At the rVV10 level, an isolated sheet of 1T-PtSe$_{2}$ (P$\bar{3}$m1, #164) (2-layer stack) shows an ionization potential (IP) of 5.16 eV.

According to PBE, Hf$_{2}$S (P6$_{3}$/mmc, #194) has a cell parameter a of 3.383 angstrom, a unit cell dimension c of 11.79 angstrom, a crystal density of 11.06 g cm⁻³, a mean nearest-neighbour distance of 2.628 angstrom and a closest atom–atom distance of 2.628 angstrom. In the lab, it shows a = 3.37, c = 11.79 Å (X-ray diffraction) and a density of 11 g/cm³ (x-ray).

At the SevenNet-0 (machine-learned potential) level, ordered MgGa$_{0.5}$Al$_{1.5}$O$_{4}$ (R$\bar{3}$m, #166) shows a modulus of rigidity (Hill average) of 83.00 GPa, a Young's modulus E in the Hill approximation of 215.0 GPa, a C$_{11}$ of 311.9 GPa, a C$_{12}$ of 115.6 GPa, a C$_{13}$ of 95.96 GPa and a C$_{33}$ of 336.8 GPa.

According to MACE-MPA-0 (machine-learned potential), Te substituting for S ($\mathrm{Te_{S}}$) in a sheet of Hf$_{3}$Se$_{5}$S (site fraction 1/4) has an energy of substitution of 1.14 eV.

At the LDA level, an isolated sheet of CrPSe$_{4}$ (C2/m, #12) (1-layer-thick film) shows a maximum local spin moment of 3.050 μB.

According to PBE+D3(BJ), SnTiSe$_{4}$ (C2/m, #12) has a cell volume per atom of 23.2 Å3/atom.

At the r2SCAN level, the (11$\bar{2}$0) surface plane of wurtzite HgSe (6.6 Å slab) shows a mean nearest-neighbour distance of 2.620 angstrom, a z$_{max}$ − z$_{min}$ of the slab's atomic positions of 4.667 angstrom and a closest atom–atom distance of 2.585 angstrom.

At the PBE level, an isolated sheet of SnHfN$_{2}$Cl$_{2}$ shows a ΔH$_{f}$ of -1.00 eV per atom.

According to revPBE, the (010) surface of ZrNb2 (Fmmm) (14.8 Å film) has a D(E$_{F}$) of 1.596 states/eV per atom.

According to r2SCAN, B1 PbTe (remark: doubtful: it includes the strain energy of another functional's geometry) has a ΔH$_{f}$ of -0.51 eV per atom. When it is measured, the formation enthalpy is -70.7 kJ/mol (298 K).

According to LDA, PtZrSi$_{2}$ (Pmma, #51) has a cell parameter a of 7.335 angstrom, a unit-cell parameter b of 3.637 angstrom and a unit cell dimension c of 4.763 angstrom.

At the PBE level, ordered Cd$_{0.5}$Hg$_{0.5}$Se$_{0.5}$Te$_{0.5}$ (P3m1, #156) (remark: doubtful) shows a C$_{44}$ of 10.84 GPa, a ν$_{H}$ of 0.356, a longitudinal sound velocity v$_{l}$ (polycrystalline) of 2.899 km s⁻¹, a polycrystalline shear wave velocity of 1.370 km s⁻¹ and a θ$_{D}$ from the mean sound velocity of 142.7 K.

According to r2SCAN, In substituting for Zn ($\mathrm{In_{Zn}}$) in ordered Mg$_{0.6}$Zn$_{0.4}$O (I4/mmm, #139) (In doping level: 10%) has a cell parameter a of 3.011 angstrom, a unit cell dimension c of 21.45 angstrom, an average distance from the dopant site to its 6 nearest neighbors of 2.185 angstrom and a volume change per atom of 2.607 %.

According to rSCAN, a neutral S-on-Se antisite in a sheet of WSSe (36-atom cell) (remark: doubtful) has an ionization potential (IP) of 6.00 eV.

At the PBE+D3(BJ) level, an isolated sheet of epsilon-InSe (3-layer stack) shows an electron affinity of 4.71 eV. Experiment gives InSe (layered, R3m) an electron affinity of 4.45 eV (few layers).

At the LDA level, CuScAsCl (R3m) shows a density of states N(E) averaged over approximately E$_{F}$ ± 0.2 eV of 0.870 states/eV per atom, an average v$_{F}$ of 2.680 10⁵ m/s and a maximum local spin moment of 0.000 μB.

According to PBE+D3(BJ), arsenic at the sulfur position in WVS2Se2 (No. 187) (1 in 8) has a cell parameter a of 3.225 angstrom, a unit cell dimension c of 12.12 angstrom, an average distance from the dopant site to its 3 nearest neighbors of 2.552 angstrom and a volume change per atom of -0.368 %.

According to HSE06, the (100) surface plane of ordered Si$_{0.5}$Sn$_{0.5}$ (Imm2, #44) (8.4-Å-thick slab passivated with hydrogen) has a calculated energy band gap of 1.74 eV.

At the r2SCAN level, the (0001) surface plane of hcp Ti (6.9 Å slab) shows an E$_{vac}$ − E$_{F}$ of 4.51 eV. Experimentally, it has a work function of 4.45 eV ((0001) face).

At the HSE06 level, MnCl$_{3}$ (P3$_{2}$12, #153) (remark: not the ground state) shows a maximum local spin moment of 3.743 μB.

According to HSE06@PBE, Ge2SiN4 (Cc) has a calculated energy band gap of 3.79 eV.

According to PET-MAD-S 1.6 (machine-learned potential), In substituting for Mg ($\mathrm{In_{Mg}}$) in Hf$_{2}$MgCaP$_{4}$ (P4/mmm, #123) (site fraction 1/8) has an energy of substitution of 1.36 eV.

At the optB88-vdW level, NaBiS2 (R-3m) shows a calculated minimum direct band gap of 1.560 eV. Experimentally, NaBiS2 (alloy, Fm-3m) has a band gap of 1.4 eV (nanostructure, optical absorption).

According to PBEsol, Rb2FCl (P4/mbm) (remark: doubtful) has a reciprocal of the direction-averaged inverse hole effective mass of 1.433 m_0.

According to PBEsol, ordered SnGe$_{0.5}$Si$_{1.5}$N$_{4}$ (Pm, #6) has a cell parameter a of 7.987 angstrom, a unit-cell parameter b of 3.093 angstrom and a unit cell dimension c of 8.002 angstrom.

At the PBE level, a neutral H interstitial in MgCd3O4 (P-43m) (32-atom cell, from the pure elements) (remark: doubtful: it includes the strain energy of another functional's geometry) shows an energy of formation of 0.10 eV.

At the r2SCAN level, the (100) surface plane of O'3-NiNaO$_{2}$ (C2/m, #12) (5.0 Å slab) (remark: doubtful: the cells may differ in a second way, such as a distortion that only some of them made, so their differences needn't come from the stated change) shows an electron affinity of 6.07 eV.

According to HSE06@PBE, the (11-20) surface of BaPbS2 (R-3m) (4.3 Å film) has a calculated minimum direct band gap of 3.241 eV.

According to SevenNet-l3i5+D3(BJ) (machine-learned potential), AsSbSTe2 (C2/m) has a cell volume per atom of 26.5 Å3/atom.

According to PBE, ordered Na$_{0.5}$Li$_{0.5}$Ba$_{0.25}$Sr$_{0.75}$H$_{3}$ (P$\bar{4}$m2, #115) (remark: doubtful: the cell and its end members may not have kept one structure) has a NaLiBa$_{2}$H$_{6}$–NaLiSr$_{2}$H$_{6}$ mixing energy (Fm$\bar{3}$m endmembers as reference) of 3.286 meV atom⁻¹.

According to MACE-MPA-0+D3(BJ) (machine-learned potential), an isolated sheet of ordered Sb$_{2}$Se$_{1.5}$Te$_{1.5}$ (C2/m, #12) (1-layer-thick film) has a cleavage energy E$_{cl}$ of 0.44 J/m^2.

According to PBE, rhombohedral K3ZnHg2Sb3 (No. 155) has a cell volume per atom of 35.6 Å3/atom.